NdAuAl4Ge2 (R-3m): theory against experiment

Lattice constant a. In the lab it is 4.226 Å (rhombohedral, triangular Nd layers, single crystal, hexagonal setting, X-ray diffraction). Calculations give 4.249 Å with PBE.

Net moment. In the lab it is 0.1762 μB (saturation moment per atom, single crystal, in a saturating field, along c, 1.8 K, magnetisation at 7 T). Calculations give 0.437 μB/atom with PBE.

Lattice constant c. Measurements give 31.359 Å (rhombohedral, triangular Nd layers, single crystal, hexagonal setting, X-ray diffraction). Calculations give 31.98 Å with PBE.